HfVMo2N4 (P3m1) (+1% biaxial strain in the (0001) plane) was studied in r2SCAN, where its cell length a equals 2.914 Å, its cell length c equals 11.15 Å, its mass density equals 9.666 g/cm3, its mean NN distance equals 2.161 Å, its shortest center-to-vertex distance in the N coordination polyhedron equals 2.087 Å and its maximum distance from N to its first-shell neighbors equals 2.254 Å.
Within r2SCAN, TiRuPt2Si5 (P3m1) is found to have a cell length a of 4.005 Å, a cell length c of 10.31 Å, a mass density of 7.881 g/cm3, a mean NN distance of 2.460 Å, a shortest center-to-vertex distance in the Pt coordination polyhedron of 2.479 Å and a maximum distance from Pt to its first-shell neighbors of 2.613 Å.
intermetallic Hf$_{5}$TaAg$_{2}$ (P$\bar{4}$m2, no. 115) was studied in r2SCAN, where its cell length a equals 5.433 Å, its cell length c equals 5.401 Å, its mass density equals 13.43 g/cm3, its mean NN distance equals 2.772 Å, its shortest center-to-vertex distance in the Ta coordination polyhedron equals 2.701 Å and its maximum distance from Ta to its first-shell neighbors equals 3.305 Å.
intermetallic NiAu$_{3}$In (I4mm, no. 107) (P = 20 GPa) was studied in r2SCAN, where its cell length a equals 3.022 Å, its cell length c equals 16.59 Å, its mass density equals 16.75 g/cm3, its mean NN distance equals 2.660 Å, its shortest center-to-vertex distance in the In coordination polyhedron equals 2.803 Å and its maximum distance from In to its first-shell neighbors equals 3.626 Å.
CH$_{5}$NS$_{2}$ (Pc, no. 7) (P = 4 GPa) was studied in HSE06+D3, where its cell length a equals 3.776 Å, its b-axis length equals 5.186 Å, its cell length c equals 9.965 Å, its mass density equals 1.620 g/cm3, its mean NN distance equals 1.184 Å and its avg. 1NN shell distance (S site) equals 1.659 Å.
intermetallic ScPt$_{2}$Ga$_{7}$ (I4/mmm, no. 139) was studied in r2SCAN, where its cell length a equals 4.207 Å, its cell length c equals 19.54 Å, its mass density equals 8.867 g/cm3 and its mean NN distance equals 2.604 Å.
silver gold selenide (Ag$_{3}$AuSe$_{2}$) (R32, no. 155) was studied in r2SCAN, where its cell length a equals 7.377 Å, its cell length c equals 8.516 Å, its mass density equals 8.422 g/cm3 and its mean NN distance equals 2.641 Å. In experiments on Ag3AuSe2 (fischesserite, I4132), the density is 9.05 g/cm³ (calculated from X-ray cell).
calcium lanthanum indium silicide (Ca$_{2}$LaInSi) (I4mm, no. 107) (-0.5% isotropic strain within the (001) plane) was studied in r2SCAN, where its cell length a equals 4.647 Å, its cell length c equals 13.65 Å, its mass density equals 4.078 g/cm3, its mean NN distance equals 2.955 Å, its shortest center-to-vertex distance in the In coordination polyhedron equals 2.611 Å and its maximum distance from In to its first-shell neighbors equals 2.611 Å.
Li3NbO4 (I-43m) was studied in HSE06, where its cell length a equals 8.385 Å, its mass density equals 4.005 g/cm3 and its mean NN distance equals 1.969 Å. In the lab, it shows a = 8.412 Å (295 K, diffraction).
Within PBEsol, La2Sc2In2O (I4/mmm) is found to have a cell length a of 4.497 Å, a cell length c of 16.50 Å, a mass density of 6.106 g/cm3 and a mean NN distance of 2.615 Å.
Within r2SCAN+D3(BJ), C$_{2}$H$_{4}$O$_{2}$SSe (Pc, no. 7) is found to have a cell length a of 5.552 Å, a b-axis length of 5.371 Å, a cell length c of 8.690 Å, a mass density of 2.479 g/cm3, a mean NN distance of 1.283 Å and a conventional-cell β of 117.8 deg. Measurements on C2H4O2SSe (Pc) find a = 5.62, b = 5.429 Å (single crystal, 173 K, single-crystal X-ray diffraction, on the paper's own axes).
Within PBEsol, manganese cobalt indium nitride (MnCo$_{2}$InN) (P4/mmm, no. 123) (uniaxial strain ε = +1.6% along [001]) is found to have a cell length a of 3.823 Å, a cell length c of 3.861 Å, a mass density of 8.877 g/cm3, a mean NN distance of 2.074 Å, a shortest center-to-vertex distance in the N coordination polyhedron of 1.911 Å and a maximum distance from N to its first-shell neighbors of 1.930 Å.
TaAsP (P2/c, no. 13) (uniaxial strain ε = +1.6% along [010]) was studied in r2SCAN, where its cell length a equals 7.640 Å, its b-axis length equals 6.833 Å, its cell length c equals 9.104 Å, its mass density equals 9.237 g/cm3, its mean NN distance equals 2.519 Å and its shortest center-to-vertex distance in the P coordination polyhedron equals 2.243 Å.
Au3In2 (P-3m1) was studied in r2SCAN, where its cell length a equals 4.625 Å, its cell length c equals 5.743 Å, its mass density equals 12.81 g/cm3, its mean NN distance equals 2.796 Å and its closest interatomic contact involving gold equals 2.772 Å. In the lab, Au3In2 (P-3m1) shows a = 4.537, c = 5.659 Å (X-ray diffraction).
barium hafnium titanium oxide (Ba$_{3}$HfTi$_{2}$O$_{9}$) (Amm2, no. 38) (-0.75% isotropic strain within the (010) plane) was studied in r2SCAN, where its cell length a equals 11.96 Å, its b-axis length equals 5.823 Å, its cell length c equals 5.787 Å, its mass density equals 6.843 g/cm3, its mean NN distance equals 2.104 Å and its shortest center-to-vertex distance in the Hf coordination polyhedron equals 2.046 Å.
intermetallic Fe$_{2}$PdMn$_{6}$ (C2/m, no. 12) was studied in PBEsol (remark: not the ground state; doubtful), where its cell length a equals 7.914 Å, its b-axis length equals 3.491 Å, its cell length c equals 7.567 Å, its mass density equals 9.206 g/cm3, its mean NN distance equals 2.409 Å and its conventional-cell β equals 109.1 deg.